Computed values

Q: What does DD-RSH-CAM give for Cu2HgBrCl2I (P1) (+1.6% biaxial strain in the (001) plane)?
A: The theoretical band gap is 2.84 eV.

Q: What does DFT (r2SCAN) give for TiMg₆O₈ (Fm-3m)?
A: The theoretical band gap is 4.13 eV.

Task: estimate the MVS result for CdNaRbO₂ (C2/m).
Answer: theoretical band gap 1.97 eV

Task: estimate the WC result for K₂SCl₄ (I4/mmm).
Answer: theoretical band gap 2.20 eV

Task: estimate the HISS+SOC result for L12 SnPt₃.
Answer: theoretical band gap 0.00 eV

Task: estimate the HSE06+D3(BJ) result for Tl2Ga2Se3Te (R3m).
Answer: theoretical band gap 0.47 eV

Q: What does hybrid DFT (HSE06) give for AlNbO4 (I41md) (+1.5% shear strain between [001] and [100])?
A: The theoretical band gap is 3.76 eV.

Task: estimate the optB88-vdW result for K3Nb2BiO9 (P-3m1).
Answer: theoretical band gap 0.54 eV

Task: estimate the hybrid DFT (HSE06) result for TiSrN₂ (R-3m) (constrained to the SrHfN₂ lattice).
Answer: theoretical band gap 0.82 eV
As measured, unstrained TiSrN2 (P4/nmm) has a band gap of 1.63 eV (polycrystal, optical absorption edge).

Task: estimate the evGW0@r2SCAN result for CsCl₂ (C2/m) (constrained to the CsBr₂ lattice).
Answer: theoretical band gap 5.98 eV

Q: What does TASK give for CdMg₅O₆ (P-6m2) (constrained to the Mg₅ZnO₆ lattice)?
A: The theoretical band gap is 3.28 eV.

Q: What does LDA (VWN) give for NbIr3 (Pm-3m) (+1.5% biaxial strain in the (001) plane)?
A: The theoretical band gap is 0.00 eV.

Task: estimate the HISS+SOC result for Zn₂Hg₃SeTe₄ (R3m).
Answer: theoretical band gap 0.24 eV

Task: estimate the mBEEF result for BiGa₄Sb₃ (P-43m).
Answer: theoretical band gap 0.00 eV

Q: What does rVV10 give for LaClBrI (R3m)?
A: The theoretical band gap is 2.11 eV.

Q: What does DD-RSH-CAM give for hexagonal BN (pressure: 6 GPa)?
A: The theoretical band gap is 6.36 eV.
Measurements on BN (hexagonal, P63/mmc) at ambient pressure find a band gap of 6.4 eV (approximate).